Computed values

According to SCAN, cubic Cd$_3$GaN in Pm$\bar{3}$m has a DOS within ~0.2 eV of E$_F$ of 0.550 states/eV per atom.

According to DFT-PBE, trigonal ordered In$_{0.25}$Ga$_{0.75}$N in P3m1 has a mean atomic volume of 12.8 Å³/atom.

At the LAK level, rhombohedral Cu$_2$Al$_3$ in R$\bar{3}$m shows a DOS within ~0.2 eV of E$_F$ of 0.278 states/eV per atom.

At the revPBE level, antifluorite K$_2$S shows a calculated band-gap energy of 2.55 eV.

At the optB88-vdW level, hexagonal HfMoPb$_2$S$_4$ in P$\bar{6}$m2 (+4.5% [1$\bar{1}$00] uniaxial strain) shows a DOS within ~0.2 eV of E$_F$ of 0.638 states/eV per atom, an energy relative to the unstrained structure of 14.54 meV/atom and a uniaxial tensile stress (negative in compression) of 4.234 GPa.

According to DFT-PBE, trigonal Ta$_3$WS$_7$Se in P3m1 (remark: doubtful) has a DOS within ~0.4 eV of E$_F$ of 0.473 states/eV per atom.

At the DFT-PBEsol level, trigonal ordered In$_{0.5}$Ga$_{0.5}$As in P3m1 shows a mean atomic volume of 25.4 Å³/atom.

According to r2SCAN+rVV10, hexagonal BN in P$\bar{6}$m2 (external pressure of 4 GPa) has a mean atomic volume of 8.1 Å³/atom. As measured, BN (F-43m) at ambient pressure has a volume of 5.91 Å³/atom (diffraction).